crystal; symmetry; system; theory; theoretical band gap [eV]; experiment
AlBN2; R3m; -3% biaxial strain in the (11-20) plane; GW (G₀W₀@PBE); 4.5; -
NaCl-type calcium monosulfide; -; +2% uniaxial strain along [001], other dimensions held; GW (G₀W₀@PBE); 4.1; unstrained CaS (Fm-3m): band gap = 4.4 eV (indirect)
antifluorite dimagnesium silicide; -; +0.5% biaxial strain in the (110) plane; HSE06; 0.6; unstrained Mg2Si (Fm-3m): band gap = 0.78 eV (optical indirect gap)
antiperovskite K3OI; -; -; GW (G₀W₀@PBEsol); 2.3; -
rock-salt strontium monoselenide; Fm-3m, cubic; +1.5% uniaxial strain along [001], other dimensions held; WC; 2.1; unstrained SrSe (NaCl type, Fm-3m): optical gap = 3.73 eV (300 K, absorption edge)
α-Sn; Fd-3m; -0.5% biaxial strain in the (001) plane; PBEsol+D3(BJ); 0.0; unstrained Sn (α, Fd-3m): band gap = 0.0 eV (0 K)
NiAs-type scandium monotelluride; -; -2.4% uniaxial strain along [0001]; r²SCAN; 0.0; -
indium monophosphide; -; -0.75% biaxial strain in the (001) plane; RPBE; 0.4; unstrained InP (F-43m): band gap = 1.34 eV (298 K)
zinc silicon nitride; R3m, rhombohedral; +4.5% biaxial strain in the (11-20) plane, other dimensions held; PBEsol; 0.3; -
rock-salt ZrN; Fm-3m; -; PBE+SOC; 0.0; band gap = 0 eV (NaCl type, a metal, no gap)
rock-salt strontium monotelluride; -; -; PBE0; 3.2; smallest direct gap = 3.6 eV (optical spectroscopy)
Sr2ZnN2; I4/mmm, tetragonal; on the lattice of Ca2ZnN2; PBE+D3(BJ); 0.6; -
AgAl4; I4/mmm; -; PBEsol; 0.0; -
B2PSb; R3m, rhombohedral; +3% biaxial strain in the (0001) plane; HSE06@PBE; 1.1; -
wurtzite ZnTe; P63mc; -; HSE06@PBE; 2.2; ZnTe (P63mc): band gap = 2.3 eV (nanostructure, micro-photoluminescence of single nanowires at room temperature)
CdPbS2; P-4m2, tetragonal; on the lattice of CdHgS2; MS2; 0.8; -